Calculated properties

1. Cl$_{4}$GaHg in P-1: HSE theoretical bandgap 3.83 eV
2. As$_{4}$Cs$_{2}$SnZn$_{3}$ in Ibam: r2SCAN+rVV10 volume 26.7 A^3/atom
3. Li$_{5}$S$_{10}$Ta$_{3}$ in C2/m: r²SCAN volume 19.0 A^3/atom
4. tantalum oxide trifluoride (TaOF$_{3}$) in R3m: HSE theoretical bandgap 6.71 eV
5. CoFeO(PO4) in C2/c: r²SCAN volume 10.9 A^3/atom; vs measured: CoFeO(PO4) (Pnma): volume = 10.90 Å³/atom (diffraction)
6. Fe$_{2}$IrNiPt in Cm: r²SCAN formation energy per atom -0.14 eV atom⁻¹
7. BaIr2Ge2 in I4/mmm: r²SCAN volume 21.4 A^3/atom
8. AlIrLiTa in F-43m: GGA-PBE crystal density 11.56 g/cm^3, ΔE vs. competing phases -109 meV per atom, cohesive energy 5.80 eV atom⁻¹